DFT results

According to r2SCAN, Mo2Mn4Al3C3 (molybdenum manganese aluminum carbide) (space group No. 15) has a number of electrons in occupied 2p states per C atom of 3.3 and an occupied C 2p band center relative to the Fermi level of -5.16 eV. At the r2SCAN level, Nb2GeC MAX phase (space group P63/mmc) shows a reflectivity for light of wavelength 450 nm of 53 %, a reflectivity for light of wavelength 550 nm of 50 %, a reflectivity for light of wavelength 633 nm of 52 % and a reflectivity for light of wavelength 650 nm of 52 %. At the r2SCAN+rVV10 level, vacancy-ordered double perovskite potassium hexachlorotitanate (space group No. 225) shows a mean atomic volume of 25.2 Å³ per atom. When it is measured, the volume is 26.08 Å³/atom (diffraction). According to r2SCAN+U shifted to the HSE06 gap, AgNiF4 (silver nickel fluoride) (space group No. 14) has a calculated absorption onset relative to the band gap of 0.22 eV, a direct-transition absorption onset at α = 10 × 10⁴ cm⁻¹ of 2.58 eV, an optical absorption coefficient for vertical transitions at a wavelength of 589 nm of 0.00 per μm and a limiting efficiency of a 0.5-micrometre-thick solar cell based on the direct absorption spectrum of 14.5 %. At the r2SCAN+U level, ZnCoRhO4 (zinc cobalt rhodium oxide) (space group No. 74) shows an E_f of -1.33 eV/atom. At the r2SCAN level, Hf3MnRu2 (space group P4/mmm) shows a total magnetic moment per atom of 0.00 μB per atom. At the r2SCAN+rVV10 level, RbAuPSeS2 (space group C2/m) shows a ΔE(VB1–VB2) of 0.12 eV. At the r2SCAN level, SrRh3Ge2 (space group P6/mmm) shows a bulk modulus of 145 GPa. According to r2SCAN, ZrRh2Zn (space group P4/mmm) has a bulk resistivity times mean free path along the axis where the product is largest of 30.8 ×10⁻¹⁶ Ω m². According to r2SCAN, Cu3Au2Ge (space group Cmmm) has a Cu–Ge nearest-neighbor distance of 2.62 Å and a Cu–Au nearest-neighbor distance of 2.67 Å. At the r2SCAN level, intermetallic Hf5Co4Cu (space group No. 123) (remark: metallic, and in good metals electrons carry most of the heat) shows a bulk/shear modulus ratio of 1.92, a compressional wave velocity of 4.50 km/s, a S-wave velocity VS of 2.50 km/s, an average acoustic velocity of 2.78 km/s, a Debye temperature TD of 328 K and a minimum lattice thermal conductivity of 0.83 W/m·K. At the HSE06 level, KCr(CO3)2 (space group R-3) shows a calculated E_gap of 4.73 eV.